First-principles data

ZrTiSr₂O₆ [P4/mcc, #124] | DFT-PBEsol | cell volume per atom: 12.7 Å³/atom
ordered W₀.₅Mo₀.₅S₂ [P6̄m2, #187], under biaxial strain of -1.5% in the (0001) plane | PBE+D3(BJ) | cell volume per atom: 16.9 Å³/atom
K6ZnS4 [P63mc] | DFT-PBEsol | cell volume per atom: 28.1 Å³/atom
ZnB4Pb [Pmmm] | MACE-MPA-0 (machine-learned potential) (remark: doubtful: it relaxed to a cell whose proportions differ from the given one's by over 8%) | cell volume per atom: 11.8 Å³/atom
La2ZnVO6 [P4/mmm] | PET-OMat-S (machine-learned potential) | cell volume per atom: 12.3 Å³/atom
FeLaSi [P4/nmm, #129], external pressure of 5 GPa | DFT-r2SCAN | cell volume per atom: 18.6 Å³/atom
FePtPdNi [Pmmm] | DFT-PBE | cell volume per atom: 13.7 Å³/atom
HgCdZn₂Se₄ [P4̄2m, #111] | PET-OMat-S (machine-learned potential) | cell volume per atom: 26.8 Å³/atom
TaMo3As4 [Pmm2] | DFT-PBE | cell volume per atom: 16.7 Å³/atom
LaCuNCl [R3m], at 6 GPa | DFT-PBEsol | cell volume per atom: 20.8 Å³/atom
Li2Cu2SnS4 [I-42m] | DFT-PBE | cell volume per atom: 20.2 Å³/atom
Ti2VCu3 [P3m1], at 2 GPa | AM05 | cell volume per atom: 13.0 Å³/atom
NdSb (neodymium antimonide) [I4/mmm, #139] | DFT-r2SCAN | cell volume per atom: 33.1 Å³/atom [experiment: NdSb (Fm-3m): volume 31.70 Å³/atom (diffraction)]
KMgBi [P4/nmm] | PET-OMAD-S (machine-learned potential) | cell volume per atom: 32.9 Å³/atom
Li3VO4 [Pmn21] | PET-OMat-S+D3(BJ) (machine-learned potential) | cell volume per atom: 10.5 Å³/atom [experiment: volume 10.65 Å³/atom (diffraction)]
ordered W₀.₂₅Mo₀.₇₅Te₂ [Imm2, #44], external pressure of 6 GPa | rev-vdW-DF2 | cell volume per atom: 22.9 Å³/atom
layered LiCoO2 [R-3m], +1.5% uniaxial strain along [0001] | DFT (LDA) | cell volume per atom: 7.8 Å³/atom [experiment: unstrained LiCoO2 (R-3m): volume 8.06 Å³/atom (diffraction)]
LaHO₂ [P2₁/m, #11], under biaxial strain of -1.5% in the (001) plane | DFT-PBEsol | cell volume per atom: 12.8 Å³/atom
ordered GaP₀.₄As₀.₆ [Imm2, #44], under uniaxial strain of -1% in the [010] direction | GFN1-xTB (tight binding) | cell volume per atom: 23.2 Å³/atom
SnGeS3Se [P1], +1.5% biaxial strain in the (001) plane | DFT-r2SCAN | cell volume per atom: 27.9 Å³/atom
MoW₂O₉ [Cmmm, #65], under biaxial strain of -1.5% in the (001) plane | DFT-PBEsol | cell volume per atom: 14.6 Å³/atom
GaP (gallium(III) phosphide) [R3̄m, #166] | GFN1-xTB (tight binding) | cell volume per atom: 23.6 Å³/atom [experiment: GaP (F-43m): volume 20.24 Å³/atom (diffraction)]
Al₅Ti₃ [Pmmm, #47], under uniaxial strain of -1% in the [100] direction | DFT-PBEsol | cell volume per atom: 15.6 Å³/atom
cesium hexaiodostannate double perovskite, under biaxial strain of +0.5% in the (110) plane | DFT-PBE | cell volume per atom: 48.8 Å³/atom [experiment: unstrained Cs2SnI6 (Fm-3m): volume 43.67 Å³/atom (293 K, diffraction)]